{"compound": "Pb2Sc2Se5", "space_group": "P-3m1", "system": "Cl substituting for Se (next to 3 Sc), 1 in 20", "method": "rev-vdW-DF2", "remark": "doubtful", "net spin moment of the cell [μB]": 0.333, "largest spin moment on one atom [μB]": 0.013}
{"compound": "GaAlN2", "space_group": "P3m1", "system": "(11-20) surface, 7.9 Å film", "method": "DFT (LDA)", "electron affinity [eV]": 3.97}
{"compound": "ZrTiO4", "space_group": "I-4m2", "method": "hybrid DFT (HSE06)", "theoretical widest gap near the Fermi level [eV]": 3.677, "theoretical gap between filled and empty levels [eV]": 3.677, "experiment": "ZrTiO4 (alloy, Pbcn): band gap 3.65 eV (diffuse reflectance at room temperature)"}
{"compound": "NbWS4", "space_group": "Cm", "system": "two-dimensional crystal, 2-layer", "method": "DFT (LDA)", "density of states within about 0.2 eV of the Fermi level [states/eV per atom]": 0.462}
{"compound": "LaY3Se4", "space_group": "Pm-3m", "method": "DFT (PBEsol)", "density of states within about 0.4 eV of the Fermi level [states/eV per atom]": 0.506}
{"compound": "Al2Cu", "space_group": "Immm", "system": "(001) surface, 4.1 Å film", "method": "PET-MAD-S 1.6 (machine-learned potential)", "surface energy [J/m2]": 1.20}
{"compound": "LiYAlSi2", "space_group": "Imm2", "system": "(100) face, thickness t = 6.0 Å", "method": "DFT (PBE)", "mean distance to the nearest neighbour [Å]": 2.623, "distance between the film's outermost nuclei [Å]": 4.218, "shortest distance between two atoms [Å]": 2.381}
{"compound": "La2GeBr2", "space_group": "R-3m", "system": "two-dimensional crystal, 1 ML", "method": "r2SCAN+rVV10", "ionization energy [eV]": 4.90}
{"compound": "GaAlO3", "space_group": "R-3", "system": "N substitutional on O, dopant: N, 16.7%", "method": "DFT (PBEsol)", "net spin moment of the cell [μB]": 1, "largest spin moment on one atom [μB]": 0.514}
{"compound": "HfTi3Si2Ge2", "space_group": "Fmmm", "method": "DFT (PBEsol)", "density of states within about 0.4 eV of the Fermi level [states/eV per atom]": 0.638}
{"compound": "ScGaO3", "space_group": "C2/m", "method": "DFT (PBEsol)", "remark": "doubtful: it includes the strain energy of another functional's geometry", "formation energy [eV/atom]": -2.73}
{"compound": "TaV2Nb3C6", "space_group": "C2/m", "method": "DFT (PBEsol)", "mean distance from Ta to its 6 nearest neighbours [Å]": 2.184, "mean distance from V to its 6 nearest neighbours [Å]": 2.136}
{"compound": "InGa2As3", "space_group": "Cm", "system": "biaxial ε_∥ = +0.8% in (10-10) ∥ {211}_cubic", "method": "PBE+D3", "remark": "doubtful: the k-points may have missed a band edge, or a crossing of bands", "theoretical gap between filled and empty levels [eV]": 0.020}
{"compound": "ZnTe", "space_group": "P6_3mc", "method": "Stillinger-Weber (force field)", "volume [Å³/atom]": 28.4, "experiment": "ZnTe (F-43m): volume 28.22 Å³/atom (diffraction)"}
{"compound": "KLaTi2O6", "space_group": "P4/mmm", "system": "Cl substitutional on O (site 3 of 3), dopant: Cl, 8.33%", "method": "DFT (r2SCAN)", "remark": "doubtful: the moment doesn't fit the electron count, so bands are partly filled on this k-mesh", "theoretical widest gap near the Fermi level [eV]": 2.322, "theoretical gap between filled and empty levels [eV]": 0.000}
{"compound": "monoclinic NaOH", "space_group": "P21/m", "system": "(010) surface, 5.1 Å film", "method": "DFT (r2SCAN)", "surface energy [J/m2]": 0.58}
{"compound": "MnCuCdAl", "space_group": "P4mm", "method": "DFT (PBEsol)", "density of states within about 0.2 eV of the Fermi level [states/eV per atom]": 0.415, "mean Fermi velocity [10⁵ m/s]": 4.709, "spin polarisation near the Fermi level [%]": -7.04, "largest spin moment on one atom [μB]": 2.662}
{"compound": "PtAuSn8", "space_group": "C222", "method": "DFT (PBE)", "lattice constant a [Å]": 6.558, "lattice constant b [Å]": 11.73, "lattice constant c [Å]": 6.614, "density [g/cm³]": 8.758, "mean distance to the nearest neighbour [Å]": 2.838, "shortest distance between two atoms [Å]": 2.827}
{"compound": "Nb2W3", "space_group": "Fmmm", "system": "neutral W vacancy (8-fold site), 35-atom cell, Nb-rich", "method": "DFT (PBE)", "formation energy [eV]": 3.93}
{"compound": "LiAlS2", "space_group": "P3m1", "system": "neutral S-on-Li antisite, periodic cell with 36 atoms", "method": "revPBE+D3(BJ)", "remark": "doubtful: the moment doesn't fit the electron count, so bands are partly filled on this k-mesh", "net spin moment of the cell [μB]": 0.727, "largest spin moment on one atom [μB]": 0.019}
{"compound": "W3GeSi5", "space_group": "C2", "system": "(001) face, thickness t = 6.6 Å", "method": "DFT (PBE)", "theoretical band gap [eV]": 0.00}
{"compound": "HfSiC2", "space_group": "P3m1", "system": "(11-20) face, thickness t = 4.9 Å", "method": "DFT (PBEsol)", "mean distance to the nearest neighbour [Å]": 1.939, "distance between the film's outermost nuclei [Å]": 3.609, "shortest distance between two atoms [Å]": 1.791}
{"compound": "In2BAs3", "space_group": "P3m1", "system": "(11-20) surface, 4.0 Å film", "method": "DFT (PBEsol)", "theoretical smallest direct gap [eV]": 1.423}
{"compound": "In2AlP2Sb", "space_group": "P-3m1", "method": "DFT (r2SCAN)", "density of states within about 0.2 eV of the Fermi level [states/eV per atom]": 0.351}
{"compound": "Heusler MnAu2Al", "system": "(110) face, thickness t = 4.5 Å", "method": "PW91", "remark": "doubtful: it includes the strain energy of another functional's geometry", "surface energy [J/m2]": 1.14}
{"compound": "NbVW2", "space_group": "P2/m", "system": "Re substitutional on W (next to 4 V and 4 W), dopant: Re, 25%", "method": "DFT (PBE)", "density of states within about 0.4 eV of the Fermi level [states/eV per atom]": 0.642}
{"compound": "CdSn2Te3", "space_group": "P-3m1", "system": "(10-10) surface, 7.8 Å film", "method": "DFT (PBE)", "theoretical band gap [eV]": 0.55}
{"compound": "Sc8Te", "space_group": "P-62m", "method": "DFT (r2SCAN)", "density of states within about 0.4 eV of the Fermi level [states/eV per atom]": 1.033}
{"compound": "wurtzite CdS", "space_group": "P6_3mc", "system": "(11-20) face, thickness t = 4.1 Å", "method": "DFT (PBEsol)", "theoretical band gap [eV]": 2.37, "experiment": "bulk CdS (wurtzite, P63mc): band gap 2.45 eV"}
{"compound": "LiCuBr2", "space_group": "Pmn2_1", "system": "(100) face, thickness t = 8.0 Å", "method": "GLLB-SC", "theoretical smallest direct gap [eV]": 4.714}
{"compound": "SnCuPF", "space_group": "P4/mmm", "method": "DFT (r2SCAN)", "density of states within about 0.4 eV of the Fermi level [states/eV per atom]": 0.136}
{"compound": "beta-cristobalite SiO2", "space_group": "I-42d", "system": "neutral Cu interstitial, 24-atom simulation cell, +1% equibiaxial strain parallel to (001)", "method": "hybrid DFT (HSE06)", "theoretical gap between filled and empty levels [eV]": 0.791, "net spin moment of the cell [μB]": 0.981, "largest spin moment on one atom [μB]": 0.316}